Calculated properties

compound & symmetry & functional & remark & average volume per atom [A^3/atom] & lab value \\
\hline
Zn3Hg4STe6 & Cm & r2SCAN meta-GGA & - & 31 & - \\
Zr6VSb2 & P-62m & GGA-PBEsol & - & 21 & - \\
rhombohedral BaGdO$_{2}$ & R$\bar{3}$m, No. 166 & GGA-PBEsol & - & 17 & - \\
AgHg2InSe4 & I-42m & PET-MAD-S 1.6 (machine-learned potential) & - & 29 & - \\
orthorhombic ordered Sn$_{0.5}$Ge$_{2.5}$C & Pmm2, No. 25 & r2SCAN meta-GGA & - & 17 & - \\
triclinic ordered HgTe$_{0.5}$S$_{0.5}$ & P1, No. 1 & PET-OMAD-S+D3(BJ) (machine-learned potential) & - & 25 & - \\
RuFeIr3 & C2/m & PET-OMat-S (machine-learned potential) & - & 14 & - \\
orthorhombic Al$_{2}$CoCu & Cmme, No. 67 & MS-B86bl & - & 12 & - \\
Ti4AuAg & P4/mmm & GGA-PBEsol & - & 17 & - \\
Ba4C4BrCl & C2 & TM & - & 27 & - \\
hexagonal CFFrO$_{3}$Pb & P$\bar{6}$m2, No. 187 & HSE06 hybrid DFT & - & 19 & - \\
rhombohedral BaGe$_{2}$Ni & R$\bar{3}$m, No. 166 & r2SCAN+rVV10 & - & 22 & - \\
monoclinic BiP$_{2}$Sn$_{4}$ & C2/m, No. 12 & MACE-MPA-0 (machine-learned potential) & doubtful: it relaxed to a cell whose proportions differ from the given one's by over 8% & 26 & - \\
monoclinic BiCa$_{2}$F & P2$_{1}$/c, No. 14 & HSE06 hybrid DFT & - & 27 & - \\
trigonal barium silicide & - & GGA-PBEsol & - & 25 & volume = 25.20 Å³/atom (diffraction) \\
monoclinic AlRbSe$_{2}$ & C2/c, No. 15 & HSE06 hybrid DFT & - & 33 & - \\
tolbachite (CuCl2) & C2/m & rev-vdW-DF2 & - & 21 & volume = 21.92 Å³/atom (diffraction) \\
triclinic As$_{3}$Fe$_{4}$PSe$_{4}$ & P1, No. 1 & GGA-PBEsol & - & 15 & - \\
orthorhombic Mo$_{2}$TaW & Immm, No. 71 & r2SCAN meta-GGA & - & 16 & - \\
orthorhombic GeNi$_{5}$ & Cmmm, No. 65 & SevenNet-0 (machine-learned potential) & - & 11 & - \\
hexagonal AuHf$_{3}$Sb$_{2}$Zr$_{3}$ & P$\bar{6}$2m, No. 189 & PET-OMat-S (machine-learned potential) & - & 22 & - \\
tetragonal AlBa$_{12}$Zn$_{2}$ & I4/m, No. 87 & GGA-PBEsol & - & 47 & - \\
L10 RhV & - & SevenNet-0 (machine-learned potential) & - & 14 & volume = 13.58 Å³/atom (diffraction) \\
trigonal Mg$_{4}$NiO$_{8}$Zn$_{3}$ & P3m1, No. 156 & GGA-PBEsol & - & 12 & - \\
tetragonal AuNiPt$_{4}$ & P4/mmm, No. 123 & PET-OMat-S (machine-learned potential) & - & 15 & - \\
tetragonal Al$_{6}$Ni$_{2}$PtRh$_{3}$ & I4mm, No. 107 & SevenNet-0 (machine-learned potential) & - & 13 & - \\
Rb2Bi2O5 & P1 & MACE-MPA-0 (machine-learned potential) & doubtful: the cells may differ in a second way, such as a distortion that only some of them made, so their differences needn't come from the stated change & 22 & - \\
orthorhombic KLa$_{2}$MnO$_{5}$ & Immm, No. 71 & SevenNet-0 (machine-learned potential) & - & 16 & - \\
orthorhombic FeSbTe & Pnma, No. 62 & PET-OMat-S (machine-learned potential) & not the ground state & 29 & - \\
NiV2S4 & C2/m & GGA-PBEsol & - & 14 & - \\
Ta3Mn & P4/mmm & GGA-PBEsol & - & 16 & - \\
monoclinic Co$_{3}$MnNi$_{3}$Pd & Pm, No. 6 & GGA-PBEsol & - & 11 & - \\